First-principles data

HSE06 gives Li10MgCd2H16 [R-3m] a calculated direct band gap of 4.41 eV.
HSE06 gives cubic Sr$_{3}$SnSe$_{4}$ [I$\bar{4}$3m] a calculated direct band gap of 2.86 eV.
HSE06 predicts that monoclinic lead metavanadate [C2/m] has a calculated direct band gap of 3.39 eV. Experimentally, PbV2O6 (Pnma) has a band gap of 2.6 eV.
HSE06 predicts that ZrIrSb [F-43m] has a calculated direct band gap of 2.54 eV. In the lab, ZrIrSb (F-43m) shows a smallest direct gap of 1.9 eV (powder, diffuse reflectance).
HSE06 gives KCaH3 [Pm-3m] a calculated direct band gap of 4.51 eV.
r2SCAN predicts that orthorhombic Rb$_{2}$CdO$_{2}$ [Pbcn] has a calculated direct band gap of 1.86 eV.
HSE06 predicts that orthorhombic RbBaInTe$_{3}$ [Cmcm] has a calculated direct band gap of 1.39 eV.
HSE06 gives K6SbCl3 [Pmn21] a calculated direct band gap of 1.17 eV.
HSE06 predicts that hexagonal KCuTe [P$\bar{6}$m2] has a calculated direct band gap of 1.77 eV.
HSE06 predicts that orthorhombic BaSc$_{2}$Se$_{4}$ [Pnma] has a calculated direct band gap of 1.75 eV.
HSE06 predicts that cubic Cs$_{2}$KRhF$_{6}$ [Fm$\bar{3}$m] has a calculated direct band gap of 4.69 eV.
HSE06 predicts that Ca3Be4Zn2As6 [C2/c] has a calculated direct band gap of 2.24 eV.
r2SCAN predicts that monoclinic Cu$_{2}$Zn$_{2}$S$_{3}$ [Cm] has a calculated direct band gap of 0.76 eV.
r2SCAN predicts that GdNiSb [F-43m] has a calculated direct band gap of 1.11 eV.
HSE06 predicts that cubic arsenic triselenide [Fd$\bar{3}$m] has a calculated direct band gap of 2.10 eV. In the lab, As4Se6 (phase not stated) shows a smallest direct gap of 2.0 eV (single crystal, 300 K, optical absorption).
HSE06 gives orthorhombic AgPaTe$_{3}$ [Cmcm] a calculated direct band gap of 0.36 eV.